Calculated properties

| Formula | Symmetry | System | Functional | Remark | Result | measured |
|---|---|---|---|---|---|---|
| tetragonal VMoO5 (vanadium molybdenum oxide) | P4/n | - | rVV10 | - | average DOS within approximately ±0.4 eV of the Fermi level 0.123 states/eV per atom; electron spin polarization in an energy window around EF 44.84 %; maximum site-projected spin moment 0.643 μ_B | ordered moment = 0.41 μB (for V, 2 K, neutron powder diffraction) |
| ZnHfN2 | I-42d | (110) surface, 9.9 Å film | EV93 | - | conduction band minimum below the vacuum level 2.37 eV | - |
| monoclinic Ga4Al3N5P2 | Cm | - | B1WC | doubtful | theoretical largest spacing between adjacent energy levels near the Fermi level 0.345 eV; theoretical HOMO-LUMO energy gap ΔEHL 0.345 eV | - |
| trigonal Mg2Zn2S3Te | P3m1 | neutral interstitial F atom, 32-atom cell | DFT-PBEsol | doubtful: the moment doesn't fit the electron count, so bands are partly filled on this k-mesh | total magnetization of the cell 0.556 μ_B; maximum site-projected spin moment 0.079 μ_B | - |
| PbMnBr4 | P2/m | sheet, 2 layers | HSE06+D3 | - | maximum site-projected spin moment 4.581 μ_B | - |
| Ca2PBr | R-3m | - | DFT-PBEsol | - | cell length a 4.179 Å; lattice parameter c 20.80 Å; crystal density 3.025 g/cm^3; average nearest-neighbor distance 2.892 Å; Ca–neighbour distance averaged over the 6 closest atoms 2.982 Å | - |
| Hf3ZrS6Se2 | Pm | neutral S interstitial, 24-atom cell | HSE06+D3(BJ) | - | theoretical largest spacing between adjacent energy levels near the Fermi level 1.464 eV; theoretical HOMO-LUMO energy gap ΔEHL 1.464 eV | - |
| orthorhombic YbCeSe3 (ytterbium cerium selenide) | Cmcm | - | PET-OMat-S (machine-learned potential) | - | E_f -1.85 eV atom⁻¹ | - |